DFT results

formula; space group; system; method; computed lowest direct bandgap [eV]; measured
ZnTeO4; P2/c; -; HSE06@PBE; 2.998; -
sinoite (disilicon dinitride oxide); -; at 6 gigapascals; GLLB-SC; 8.529; -
zinc silicon nitride; R3m; -; PBEsol+D3(BJ); 0.704; -
Rb2PtC2; P-3m1; (0001) in-plane biaxial strain of -1.5%; revPBE; 1.165; -
zinc-blende AlAs; F-43m; at 0.5 GPa; HSE06 hybrid DFT; 2.925; AlAs (zincblende, F-43m) at ambient pressure: smallest direct gap = 3.0 eV
tetragonal rutile tin(IV) oxide; -; under biaxial strain of -1.5% in the (001) plane, other dimensions fixed; HSE03; 2.819; unstrained SnO2 (P42/mnm): band gap = 3.6 eV (bulk)
rock-salt PbSe; Fm-3m; +4.5% uniaxial strain along [001]; WC; 0.368; unstrained PbSe (rocksalt, Fm-3m): smallest direct gap = 0.29 eV (300 K, direct)
hexagonal trisodium antimonide; P6_3/mmc; (0001) in-plane biaxial strain of -1%; PBE0@PBE; 1.638; unstrained Na3Sb (α, P63/mmc): band gap = 1.1 eV
half-Heusler LuPdSb; F-43m; -; HSE06 hybrid DFT; 1.373; -
Al2PAs; P3m1; (0001) in-plane biaxial strain of +3.6%; HSE06 hybrid DFT; 2.000; -
rock-salt SrO; Fm-3m; at 12 GPa; GLLB-SC; 6.654; SrO (NaCl type, Fm-3m) at ambient pressure: smallest direct gap = 5.79 eV (single crystal, 2 K, direct gap at X point)
wurtzite aluminium nitride; P6_3mc; [11-20] axis strained uniaxially by -2.25%; PBE+D2; 4.310; unstrained AlN (2H, P63mc): band gap = 6.2 eV (direct)
1T-stannic sulfide; -; [1-100] axis strained uniaxially by -1.5%; DFT-LDA; 1.593; unstrained SnS2 (CdI2 type, P-3m1): smallest direct gap = 2.88 eV (single crystal, forbidden direct transitions, optical absorption)
NaNbN2; R-3m; -; DFT (PBE); 1.310; -
antifluorite rubidium(I) oxide; Fm-3m; -; GW (G₀W₀@PBE); 3.422; -
InAlN2; R3m; on the lattice of GaAlN2; vdW-DF-cx; 1.085; Al0.5In0.5N (alloy, wurtzite, P63mc): optical gap = 2.56 eV (film, sputtered on sapphire, degenerate n-type 10^20-10^21 cm-3, Burstein-Moss shifted)
BaAlGeH; P3m1; at 8 gigapascals; PBE+D3(BJ); 1.294; -
CsBiSe2; R-3m; -; DFT (PBEsol); 1.352; -
hexagonal Li3P; P63/mmc; -1% biaxial strain in the (11-20) plane; GW (G₀W₀@PBE); 2.927; -
NaCl-type calcium monoselenide; -; at 1 gigapascals; HSE06 hybrid DFT; 3.971; CaSe (NaCl structure, Fm-3m) at ambient pressure: smallest direct gap = 4.9 eV (2 K, at X)
MgBe2N2; P-3m1; [0001] axis strained uniaxially by -0.5%; GW (G₀W₀@PBE); 6.830; -
rorisite (CaFCl); -; -; GW (G₀W₀@PBE); 9.037; -
wurtzite boron monophosphide; P6_3mc; -; GFN1-xTB (tight binding); 2.622; BP (F-43m): smallest direct gap = 4.25 eV (film, photo- and electroreflectance)
rock-salt BaSe; Fm-3m; at 6 GPa; GW (G₀W₀@PBE); 2.890; BaSe (NaCl type, Fm-3m) at ambient pressure: smallest direct gap = 3.66 eV (single crystal, 2 K, direct gap at X point)
GeSiC2; P-4m2; [001] axis strained uniaxially by -0.5%; HSE06@PBE; 2.635; -
Al3PAs2; P3m1; -; GW (G₀W₀@PBE); 2.852; -
Cs2TeI6; Fm-3m; at 2 GPa; DFT (PBEsol); 1.322; -
zinc blende aluminium antimonide; -; -; GW (G₀W₀@PBE); 2.295; smallest direct gap = 2.32 eV
CaMg2Bi2; P-3m1; -; DFT (PBEsol); 0.510; -
TiSiC2; R3m; -; r²SCAN0; 3.111; -
antifluorite dirubidium sulfide; Fm-3m; at 4 gigapascals; HSE06 hybrid DFT; 4.126; -
dimagnesium iron hexahydride; Fm-3m; -; DFT-LDA; 1.713; -